DFT results

Compound  Space group  Case  Method  Result  experimental value
tetragonal silicon dioxide (SiO2)  #140  -  r²SCAN+D3(BJ)  lattice constant a 5.601 Å; lattice constant c 4.698 Å  -
hexagonal zirconium mononitride (ZrN)  #194  point defect Hf_Zr, Hf doping level: 12.5%  PBEsol  lattice constant a 3.158 Å; lattice constant c 5.434 Å; mean distance from the doped site to its 6 nearest neighbours 2.255 Å; change in volume per atom -0.409 %  -
monoclinic molybdenum diphosphide (MoP2)  #12  -  PBEsol  lattice constant a 8.444 Å; lattice constant b 3.127 Å; lattice constant c 7.451 Å; density 6.108 g/cm³; mean distance to the nearest neighbour 2.381 Å; β of the conventional cell 119.2 °  c = 7.472 Å (X-ray diffraction, on the paper's own axes)
kesterite CZTSe  #82  point defect Al_Sn, 1 out of 4  PBEsol  lattice constant a 5.622 Å; lattice constant c 11.31 Å; mean distance from the doped site to its 4 nearest neighbours 2.423 Å; change in volume per atom -1.756 %  -
table salt (NaCl)  -  point defect Se_Cl, 1 out of 16  r²SCAN  lattice constant a 5.619 Å; mean distance from the doped site to its 6 nearest neighbours 2.900 Å; change in volume per atom 1.836 %  -
hexagonal Pt2Sn3  #194  -  PBEsol  lattice constant a 4.357 Å; lattice constant c 13.00 Å  a = 4.335, c = 12.961 Å (D5_b)
rhombohedral As3GaIn4P2  #160  point defect Te_P (next to 4 In), Te doping level: 16.7%  PBEsol  lattice constant a 4.254 Å; lattice constant c 51.54 Å; mean distance from the doped site to its 4 nearest neighbours 2.877 Å; change in volume per atom 3.213 %  -
ilmenite cadmium titanium oxide  #148  -  PBEsol  lattice constant a 5.242 Å; lattice constant c 14.85 Å; density 5.873 g/cm³; mean distance to the nearest neighbour 1.950 Å; mean distance from Ti to its 6 nearest neighbours 1.980 Å  a = 5.234, c = 14.822 Å (ilmenite, powder), density 5.8 g/cm³ (ilmenite)